Compound  Space group  System  Functional  Remark  Result  observed
ZnO<sub>2</sub>  Pa-3  -  HSE06  -  calculated E<sub>g</sub>^dir 4.630 eV  -
Ag<sub>2</sub>SOH<sub>2</sub>  Pmn2<sub>1</sub>  -  rev-vdW-DF2  -  calculated E<sub>g</sub>^dir 1.153 eV  -
SrSiO3  Pm-3m  -  HSE06  -  calculated E<sub>g</sub>^dir 5.531 eV  -
Na2MgHgF6  R3  -  QSGW  -  calculated E<sub>g</sub>^dir 8.584 eV  -
LaScGe<sub>2</sub>O<sub>7</sub>  C2  -  HSE06  -  calculated E<sub>g</sub>^dir 5.832 eV  -
MgZn<sub>2</sub>O<sub>3</sub>  I-4m2  (001) biaxial strain, ε<sub>∥</sub> = +2%, ε<sub>⊥</sub> = 0  HSE06  -  calculated E<sub>g</sub>^dir 3.063 eV  MgZn2O3 (alloy, P63mc): band gap 3.99 eV (film, optical transmission)
CdScSbTe  R3m  -  HSE06  -  calculated E<sub>g</sub>^dir 2.229 eV  -
Cd<sub>4</sub>Zn<sub>4</sub>S<sub>5</sub>Se<sub>3</sub>  P3m1  -  PBEsol  -  calculated E<sub>g</sub>^dir 0.555 eV  -
HfZrPtS6  P3m1  +1.5% biaxial strain in the (0001) plane  HSE06+D3(BJ)  -  calculated E<sub>g</sub>^dir 1.730 eV; strain energy E<sub>s</sub> 5.650 meV per atom; average of the two in-plane principal stresses (tension taken as positive) 2.964 GPa  -
ceria (CeO<sub>2</sub>)  Fm-3m  -4.5% (110) biaxial strain  HSE06  -  calculated E<sub>g</sub>^dir 3.790 eV  unstrained CeO2 (cubic fluorite, Fm-3m): smallest direct gap 3.27 eV (powder, UV-vis absorption)
In<sub>2</sub>GaAl<sub>3</sub>Sb<sub>6</sub>  P-4m2  -  M06-2X  -  calculated E<sub>g</sub>^dir 3.336 eV  -
Cs<sub>2</sub>SnBrI<sub>3</sub>  Immm  -  PBEsol  -  calculated E<sub>g</sub>^dir 0.816 eV  -
In<sub>2</sub>Al<sub>3</sub>N<sub>5</sub>  R3m  P = 10 GPa  DSH+SOC  -  calculated E<sub>g</sub>^dir 2.680 eV  -
NaIrS<sub>2</sub>  R3m  -  LDA  -  calculated E<sub>g</sub>^dir 0.910 eV  -
Cd3ZnSe3Te  Pm  -2.4% biaxial strain in the (010) plane, other dimensions held  HSE06  -  calculated E<sub>g</sub>^dir 1.756 eV; strain energy E<sub>s</sub> 12.26 meV per atom; average of the two in-plane principal stresses (tension taken as positive) -2.961 GPa  -
MgPbSSe  P-6m2  -  GLLB-SC  -  calculated E<sub>g</sub>^dir 1.905 eV  -
Ga<sub>2</sub>Al<sub>4</sub>N<sub>3</sub>As<sub>3</sub>  Cm  under uniaxial strain of +1.6% in the [100] direction  HSE06  doubtful: this method may have relaxed the cell to another structure than the given one  calculated E<sub>g</sub>^dir 0.692 eV; strain energy E<sub>s</sub> -2.878 meV per atom; uniaxial normal stress (compression negative) -4.204 GPa  -
Cu<sub>4</sub>TiTe<sub>4</sub>  I-42m  -  r²SCAN  -  calculated E<sub>g</sub>^dir 1.312 eV  -
SrSbBiO6  P312  -  r2SCAN0  -  calculated E<sub>g</sub>^dir 4.425 eV  -
Tl<sub>3</sub>NbO<sub>4</sub>  Imm2  -  r²SCAN  -  calculated E<sub>g</sub>^dir 3.265 eV  -
HfSnGe<sub>2</sub>O<sub>8</sub>  Cmm2  -  LDA  -  calculated E<sub>g</sub>^dir 1.857 eV  -
MgGa<sub>2</sub>SiN<sub>4</sub>  I-42m  +3% (001) biaxial strain  evGW@r2SCAN  -  calculated E<sub>g</sub>^dir 4.703 eV  -
HfZrSnS<sub>6</sub>  Cm  -  r2SCAN+D3(BJ)  -  calculated E<sub>g</sub>^dir 1.536 eV  -
YAgO<sub>2</sub>  P2/m  -  DD-RSH-CAM+SOC  -  calculated E<sub>g</sub>^dir 3.995 eV  -
double perovskite Cs<sub>2</sub>InBiCl<sub>6</sub>  -  -  GW (G0W0 from HSE06)  -  calculated E<sub>g</sub>^dir 2.821 eV  -
HgCd<sub>3</sub>SeTe<sub>3</sub>  P3m1  -  B1WC  -  calculated E<sub>g</sub>^dir 0.762 eV  -
BaSrSeSO<sub>8</sub>  P3m1  +0.5% (10-10) biaxial strain  mTASK  -  calculated E<sub>g</sub>^dir 6.519 eV  -
RbLi2As  R-3m, #166  -  sX-LDA  -  calculated E<sub>g</sub>^dir 0.657 eV  -
Li<sub>3</sub>P  Pm-3n  -  M06-HF  -  calculated E<sub>g</sub>^dir 5.442 eV  -
CdGa<sub>2</sub>O<sub>4</sub>  Fd-3m  in the CdIn<sub>2</sub>O<sub>4</sub> lattice  HSE06  -  calculated E<sub>g</sub>^dir 2.227 eV  -
NaBC  P6<sub>3</sub>/mmc  +1.5% (0001) biaxial strain  HSE06  -  calculated E<sub>g</sub>^dir 1.993 eV  -
K2Cd2OSe2  C2/m  -1.5% biaxial strain in the (010) plane  GW (G0W0 from r2SCAN)  -  calculated E<sub>g</sub>^dir 2.675 eV  -